## W2Fe6SiGe3 (I4mm), -1.2% biaxial strain in the (001) plane
PET-OMAD-S (machine-learned potential) results
volume: 12 Å³/atom

## Ba2CdPb7 (P-4m2)
PET-OMat-S (machine-learned potential) results
volume: 37 Å³/atom

## BaCaAl4O8 (Pm), -2.25% isotropic strain within the (100) plane
HSE06 hybrid DFT results
volume: 11 Å³/atom

## TaNb2C3 (Immm), at 3 GPa
DFT (PBEsol) results
volume: 11 Å³/atom

## hexagonal Mn5Ge3 (P63/mcm), -2.4% biaxial strain in the (0001) plane
CHGNet 0.3.0 (machine-learned potential) results
volume: 13 Å³/atom

## C16H30Si2 (P-1)
PET-OMAD-S+D3(BJ) (machine-learned potential) results
volume: 9 Å³/atom
observed: volume 9.78 Å³/atom (178 K, diffraction)

## ScAl2Ga2N5 (I-4m2)
MACE-MPA-0+D3(BJ) (machine-learned potential) results
volume: 12 Å³/atom

## SnCl3Br (Pmn21), pressure: 1 GPa
HSE06+D3 results
volume: 32 Å³/atom

## Au9InSn2 (P-6m2)
DFT (PBEsol) results
volume: 20 Å³/atom

## BiTe (Fm-3m), -0.75% isotropic strain within the (001) plane
WC results
volume: 32 Å³/atom
observed: unstrained BiTe (Fm-3m): volume 33.85 Å³/atom (diffraction)

## Fe5Pt4Co (P4/mmm)
HSE06 hybrid DFT results
volume: 14 Å³/atom

## Co2Pt3Ni2 (I4mm), -1.2% strain applied along the [110] axis
SevenNet-0 (machine-learned potential) results
volume: 13 Å³/atom

## Al5InSb2As4 (P3m1)
r2SCAN meta-GGA results
volume: 26 Å³/atom

## beta-MoSi2, +3% strain applied along the [0001] axis
DFT (PBEsol) results
volume: 13 Å³/atom
observed: unstrained MoSi2 (I4/mmm): volume 13.42 Å³/atom (diffraction)

## TiTa2NiSi4 (Pmm2), at 6 GPa
DFT (PBEsol) results
volume: 14 Å³/atom

## Mg2Sc2O5 (P63/mmc)
rigid-ion Morse (force field) results
volume: 13 Å³/atom

## Ba3SrNi4O8 (Imm2), -1% uniaxial strain along [001]
DFT (PBEsol) results
volume: 15 Å³/atom

## Zn3In2Se6 (R3)
r2SCAN meta-GGA results
volume: 26 Å³/atom

## CuAg3Hg2Si2S8 (P1), pressure: 1.5 GPa
r2SCAN meta-GGA results
volume: 21 Å³/atom

## Co3Ni5 (I-4m2)
MACE-MPA-0 (machine-learned potential) results
volume: 11 Å³/atom

## C5H3I2N (Fmm2)
PET-MAD-S 1.6+D3(BJ) (machine-learned potential) results
volume: 16 Å³/atom
observed: volume 16.30 Å³/atom (148 K, diffraction)

## Zn2SSe (Cm), -1% strain applied along the [100] axis
r2SCAN meta-GGA results
volume: 21 Å³/atom

## PuF3 (P63/mmc)
r2SCAN meta-GGA results
volume: 13 Å³/atom

## C38H40Cl6N6O2S2 (P-1), at 1 GPa
r2SCAN+D3(BJ) results
volume: 10 Å³/atom
observed: C38H40Cl6N6O2S2 (P-1) at ambient pressure: volume 11.05 Å³/atom (173 K, diffraction)